Simulation summary

crystal & symmetry & system & theory & remark & result & expt. \\
\hline
Sr2ScNbO6 & I4/m & +3% uniaxial strain along [100] & r2SCAN meta-GGA & - & lattice constant c 8.119 Å; density 5.083 g/cm³; mean distance to the nearest neighbour 2.127 Å; shortest distance from Sr to its first shell of neighbours 2.622 Å; longest distance from Sr to its first shell of neighbours 2.922 Å; mean transverse strain -0.677 % & - \\
Ti$_5$Al$_2$C$_3$ MAX phase & - & (10$\bar{1}$0)-plane biaxial strain: +0.5% & DFT (PBEsol) & - & lattice constant c 48.45 Å; density 4.203 g/cm³; mean distance to the nearest neighbour 2.244 Å; shortest distance from C to its first shell of neighbours 2.056 Å; longest distance from C to its first shell of neighbours 2.182 Å; strain normal to the (10-10) plane -0.205 % & unstrained Ti5Al2C3 (R-3m): a = 3.064, c = 48.23 Å (powder, X-ray diffraction) \\
Pb$_2$ZrTiO$_6$ & P4mm, tetragonal & - & DFT (PBE) & doubtful & lattice constant c 8.911 Å & - \\
PbCdTe$_2$ & R$\bar{3}$m, rhombohedral & (11$\bar{2}$0)-plane biaxial strain: -0.5% & DFT (PBEsol) & - & lattice constant c 21.32 Å; density 8.036 g/cm³; mean distance to the nearest neighbour 3.040 Å; shortest distance from Te to its first shell of neighbours 2.991 Å; longest distance from Te to its first shell of neighbours 3.196 Å; strain normal to the (11-20) plane 0.500 % & - \\
ordered Ge$_{0.25}$Si$_{0.75}$ & P$\bar{4}$m2, tetragonal & (100)-plane biaxial strain: +1.2% & DFT (PBEsol) & - & lattice constant c 5.542 Å; density 3.103 g/cm³; mean distance to the nearest neighbour 2.377 Å; shortest distance from Ge to its first shell of neighbours 2.399 Å; longest distance from Ge to its first shell of neighbours 2.412 Å; strain normal to the (100) plane -0.552 % & - \\
Cu$_2$ZnSnSe$_4$ & I$\bar{4}$2m, tetragonal & (100)-plane biaxial strain: -0.75% & DFT (PBEsol) & - & lattice constant c 11.24 Å; density 5.762 g/cm³; mean distance to the nearest neighbour 2.415 Å; shortest distance from Sn to its first shell of neighbours 2.588 Å; longest distance from Sn to its first shell of neighbours 2.588 Å; strain normal to the (100) plane 0.974 % & unstrained Cu2ZnSnSe4 (I-42m): a = 5.688, c = 11.401 Å (powder XRD); unstrained Cu2ZnSnSe4 (stannite, I-42m): density = 5.675 g/cm³ (300 K, X-ray) \\
SiO$_2$ & I4$_1$/amd, tetragonal & (100)-plane biaxial strain: +4.5% & DFT (PBEsol) & - & lattice constant c 8.852 Å; density 3.606 g/cm³; mean distance to the nearest neighbour 1.764 Å; shortest distance from Si to its first shell of neighbours 1.763 Å; longest distance from Si to its first shell of neighbours 1.869 Å; strain normal to the (100) plane -2.370 % & unstrained SiO2 (amorphous, fused quartz): density = 2200 kg/m³ (298 K) \\
TiCl$_4$ & C2/c, monoclinic & - & PBE+D3(BJ) & - & lattice constant c 5.940 Å; density 2.523 g/cm³; mean distance to the nearest neighbour 2.256 Å; β of the conventional cell 90.43 ° & TiCl4 (P21/c): density = 2.06 g/cm³ (solid, below melting point) \\
Sr2TiSnO6 & P4/mmm & +1% uniaxial strain along [100] & DFT (PBEsol) & - & lattice constant c 3.986 Å; density 5.731 g/cm³; mean distance to the nearest neighbour 2.130 Å; shortest distance from Sr to its first shell of neighbours 2.803 Å; longest distance from Sr to its first shell of neighbours 2.839 Å; mean transverse strain -0.252 % & - \\
HgCl & I4/mmm & +1% biaxial strain in the (100) plane & r2SCAN+D3(BJ) & - & lattice constant c 11.15 Å; density 7.181 g/cm³; longest distance from Hg to its first shell of neighbours 2.577 Å; strain normal to the (100) plane -1.819 % & unstrained HgCl (calomel, I4/mmm): a = 4.479, c = 10.905 Å; unstrained HgCl (calomel, tetragonal, I4/mmm): density = 7.15 g/cm³ \\
ReMoO$_6$ & P4/mmm, tetragonal & -1% axial strain in the [100] direction & DFT (PBEsol) & - & lattice constant c 7.548 Å; density 5.926 g/cm³; mean distance to the nearest neighbour 1.863 Å; shortest distance from Mo to its first shell of neighbours 1.863 Å; longest distance from Mo to its first shell of neighbours 1.924 Å; mean transverse strain 0.077 % & - \\
Fe$_2$Si$_3$ & P$\bar{4}$c2, tetragonal & +0.75% axial strain in the [100] direction & DFT (PBEsol) & - & lattice constant c 8.367 Å; density 5.574 g/cm³; mean distance to the nearest neighbour 2.197 Å; shortest distance from Si to its first shell of neighbours 2.181 Å; longest distance from Si to its first shell of neighbours 2.434 Å; mean transverse strain -0.293 % & - \\
ordered Ge$_{0.25}$Si$_{0.75}$O$_2$ & P$\bar{4}$, tetragonal & +1% axial strain in the [100] direction & DFT (PBEsol) & - & lattice constant c 7.407 Å; density 2.549 g/cm³; mean distance to the nearest neighbour 1.635 Å; shortest distance from Ge to its first shell of neighbours 1.735 Å; longest distance from Ge to its first shell of neighbours 1.736 Å; mean transverse strain 0.046 % & - \\
hexagonal-diamond Ge & - & (10$\bar{1}$0)-plane biaxial strain: -0.8% & DFT (PBEsol) & - & lattice constant c 6.554 Å; density 5.314 g/cm³; mean distance to the nearest neighbour 2.447 Å; shortest distance from Ge to its first shell of neighbours 2.447 Å; longest distance from Ge to its first shell of neighbours 2.459 Å; strain normal to the (10-10) plane 0.378 % & Ge (P63/mmc): a = 3.986, c = 6.577 Å (nanostructure, synchrotron X-ray diffraction); unstrained Ge (fcc, Fd-3m): density = 5.32 g/cm³ (293 K) \\
MgB$_2$TiO$_6$ & R$\bar{3}$, rhombohedral & (11$\bar{2}$0)-plane biaxial strain: +0.8% & DFT (PBE) & - & lattice constant c 14.89 Å; density 3.319 g/cm³; mean distance to the nearest neighbour 1.524 Å; shortest distance from O to its first shell of neighbours 1.387 Å; longest distance from O to its first shell of neighbours 1.389 Å; strain normal to the (11-20) plane -0.395 % & - \\
Cu$_2$H$_2$OS & Pm, monoclinic & - & DFT (PBE) & doubtful & lattice constant c 4.354 Å; β of the conventional cell 90.87 ° & - \\